At the r²SCAN+U level, CuNi(TeO₃)₂ (space group P2₁/c) (remark: the magnetic order is undecided) shows a largest atomic moment of 1.69 μB, a magnetisation of 0.00 T and a lead of parallel spins over the best other order of -11 meV per magnetic atom. At the r2SCAN meta-GGA level, β-Ni₂P₂O₇ shows a largest atomic moment of 1.69 μB, a magnetisation of 0.00 T and a lead of parallel spins over the best other order of -7 meV per magnetic atom. At the r2SCAN meta-GGA level, TmMn₆Fe₆ (space group Cm) (remark: 4f moments left out) shows a largest atomic moment of 3.62 μB, a magnetisation of 0.83 T and a size of the spin polarisation at Fermi level of 12 %. According to r2SCAN meta-GGA, CaMn₂B₂ (space group I4/mmm) has a largest atomic moment of 2.12 μB, a magnetisation of 0.67 T, a size of the spin polarisation at Fermi level of 15 % and a lead of parallel spins over the best other order of 5.9 meV per magnetic atom. At the r²SCAN+U level, Cr2O3F (space group Amm2) shows a largest atomic moment of 2.19 μB, a magnetisation of 0.97 T, a size of the spin polarisation at Fermi level of 100 % and a lead of parallel spins over the best other order of 9.6 meV per magnetic atom. According to r2SCAN meta-GGA, Na₂FeGeS₄ (space group I4̄2m) has a largest atomic moment of 3.35 μB, a magnetisation of 0.00 T and a lead of parallel spins over the best other order of -4 meV per magnetic atom. At the r2SCAN meta-GGA level, TlBaLaCuO₅ (space group P2₁) shows a largest atomic moment of 0.50 μB, a magnetisation of 0.00 T and a lead of parallel spins over the best other order of -79.5 meV per magnetic atom. In the lab, RbUO3 (Pm-3m) shows an ordered moment of 0.2 μB (for U, low-temperature neutron powder diffraction). At the r2SCAN meta-GGA level, RbUO₃ (space group Pm3̄m) shows a largest atomic moment of 0.93 μB, a magnetisation of 0.00 T and a lead of parallel spins over the best other order of -15 meV per magnetic atom.